DFT results

Crystal & Symmetry & System & experimental value & Method & Remark & Volume [Å³/atom] \\
\hline
germanium dioxide & Fddd & - & GeO2 (P42/mnm): volume = 9.26 Å³/atom (diffraction) & r²SCAN & - & 10.4 \\
GaCo5 & Cmmm & - & - & MACE-MPA-0 (machine-learned potential) & - & 11.4 \\
LaZrNi4Ga2 & P-6m2 & - & - & HSE06 & - & 16.1 \\
WPbS4 & P1 & - & - & r²SCAN+rVV10 & - & 22.2 \\
ordered Mg0.5Hg0.5S & P-4m2 & -2% uniaxial deformation along [100] & - & PBEsol & - & 23.8 \\
Sb3Se2 & R-3m & -1.2% isotropic strain within the (0001) plane & - & r²SCAN & - & 28.2 \\
Au2MgSr & P4/mmm & - & - & LDA & - & 21.0 \\
V2SiO5 & I41/amd & -4.5% uniaxial deformation along [001] & - & PBEsol & - & 10.7 \\
AlCuRu & I4mm & - & - & r²SCAN+rVV10 & - & 12.8 \\
NbMo3 & Fm-3m & - & - & PBEsol+SOC & - & 15.9 \\
NbAu3Se3Te & R3m & - & - & r²SCAN & - & 28.5 \\
Mg3BeSeTeS2 & Cm & -0.8% uniaxial deformation along [010] & - & r²SCAN & - & 23.6 \\
Sc3MgO & Pm-3m & - & - & MACE-MPA-0 (machine-learned potential) & - & 18.5 \\
Nb5Pb & P2/m & - & - & PBEsol & doubtful: it relaxed to a cell whose proportions differ from the given one's by over 8% & 18.4 \\
CuCdCa4O6 & C2/m & - & - & HSE06 & - & 13.4 \\
Al2In3As2Sb3 & R3m & - & - & PBEsol & - & 29.7 \\
BaCuAlSi2 & I-4m2 & -0.8% uniaxial strain along [001] & - & LDA & - & 18.8 \\
AgCsSe & P63/mmc & - & - & HSE06 & - & 32.9 \\
CuAuAg2 & P4/mmm & - & - & r²SCAN & - & 15.9 \\
Ag2Pd2SnSb & P4mm & - & - & MACE-MPA-0 (machine-learned potential) & - & 19.4 \\
K2Li2SnTe4 & Fmm2 & - & - & MACE-MPA-0+D3(BJ) (machine-learned potential) & - & 30.9 \\
CoZrMg & Cmcm & at 6 GPa & - & vdW-DF3-opt1 & - & 16.8 \\
ScYLa2O6 & P-6m2 & - & - & HSE06 & - & 19.5 \\
ordered Hf0.5Ti0.5N & Pmma & - & - & PET-OMAD-S (machine-learned potential) & - & 10.4 \\
In2GaBBi2Sb2 & Pmm2 & - & - & PET-OMAD-S (machine-learned potential) & - & 29.8 \\
Ag2Y2Se3S & Cm & at 6 GPa & - & PBEsol & - & 21.8 \\
SrB2SiS6 & P1 & - & - & PBEsol & - & 18.0 \\
Li2Rb2SeTe & P4mm & - & - & PBEsol & - & 28.7 \\
GaAgV & P4/nmm & - & - & LDA & - & 14.3 \\
CsScCdF6 & P312 & - & - & PBEsol & - & 20.2 \\
AlInNSb & P2221 & - & - & MACE-MPA-0 (machine-learned potential) & - & 20.9 \\
NaFeO6Cl & P312 & - & - & r²SCAN & - & 10.8 \\